Simulation summary

When C16H6S6 (C2/c) is calculated with rVV10, the volume is 12.6 A^3/atom. In the lab, it shows a volume of 12.73 Å³/atom (160 K, diffraction).

When CoCu3 (Cmmm) is calculated with r2SCAN meta-GGA (remark: without LO-TO splitting), the top zone-centre optical mode is 269 cm⁻¹.

We ran r2SCAN meta-GGA on trirutile ZnTa2O6 (+1.5% biaxial strain in the (100) plane, other dimensions held) and found that its median optical transition energy E_med is 7.017 eV, its E_strained − E_unstrained is 7.321 meV per atom and its average in-plane normal stress (+ tensile, − compressive) is 6.880 GPa.

When L12 FePt3 (Pm-3m) (-1.6% biaxial strain in the (001) plane) is calculated with MEAM (force field) (remark: not the ground state), the E_strained − E_unstrained is 5.840 meV per atom and the average in-plane normal stress (+ tensile, − compressive) is -4.315 GPa.

We ran HSE06 hybrid DFT on Hf2Al (I4/mmm) and found that its lowest ω_opt(Γ) (< 0 if imaginary) is 131.2 cm⁻¹.

We ran AM05 on CaSnS3 (Cmcm) (remark: doubtful: it includes the strain energy of another functional's geometry) and found that its ΔE_f is -0.98 eV/atom.

We ran GGA-PBEsol on Zr3In2S6 (C2/m) and found that its electronic DOS in a window of about ±0.4 eV centered on the Fermi energy is 0.353 states/eV per atom.

When Pb2TiO3F2 (P4/nmm) is calculated with HSE06 hybrid DFT, the volume is 14.5 A^3/atom.

We ran vdW-DF2 on CuMnO2 (P-1) and found that its electron effective mass m* is 1.14 m₀.

We ran PBE0@PBE on HfZrO4 (I41/amd) and found that its theoretical energy gap is 6.20 eV.

When NbWTi4Si2C8 (Pm) is calculated with HSE06 hybrid DFT, the theoretical energy gap is 0.00 eV.

When ordered AgTaSe2.5S0.5 (Cm) (+2% uniaxial strain along [010]) is calculated with MS-B86bl, the electronic DOS in a window of about ±0.2 eV centered on the Fermi energy is 0.036 states/eV per atom.

When NaCdF3 (R3c) (+2% uniaxial strain along [11-20]) is calculated with GGA-PBEsol, the median optical transition energy E_med is 11.07 eV, the E_strained − E_unstrained is 0.835 meV per atom and the uniaxial tensile stress (negative in compression) is 1.098 GPa.

When Cs3SF (Pm-3m) is calculated with WC, the theoretical energy gap is 2.11 eV.

We ran GGA-PBEsol on Ta2TiMo5 (I4/mmm) and found that its K_0 is 242 GPa.

We ran TASK on W5As4 (I4/m) (on the lattice of W5P4) and found that its electronic DOS in a window of about ±0.2 eV centered on the Fermi energy is 0.306 states/eV per atom.

When FePtPdMn (I-4m2) is calculated with GGA-PBEsol (remark: not the ground state), the volume is 13.7 A^3/atom.

We ran PET-OMat-S (machine-learned potential) on Zr3Co4Ge4 (Immm) and found that its K_0 is 158 GPa.

When calomel (HgCl) is calculated with HLE17, the theoretical min. direct gap is 3.279 eV.

When Y2CoPtGa4Al8 (I4/mmm) is calculated with r2SCAN meta-GGA, the ΔE_f is -0.61 eV/atom.

When Pd5SnAs2 (Immm) (on the lattice of Ni5SnAs2) is calculated with HSE06 hybrid DFT, the theoretical energy gap is 0.00 eV.

We ran MACE-MPA-0 (machine-learned potential) on LaTaO4 (I41/amd) and found that its elastic stiffness constant C44 is 28.13 GPa, its Voigt-Reuss-Hill Poisson ratio ν_VRH is 0.355, its isotropic aggregate V_P is 5.017 km s⁻¹, its shear sound speed (polycrystalline) is 2.375 km s⁻¹ and its Debye temperature (elastic) is 310.6 K.

When ordered Ga0.375Al0.625As (Cm) (Cm order with 50% unlike pairs) is calculated with HSE06@PBE, the theoretical min. direct gap is 1.801 eV.

When WGe2 (I4/mmm) (+1.2% biaxial strain in the (110) plane) is calculated with MS-PBEl, the theoretical energy gap is 0.00 eV.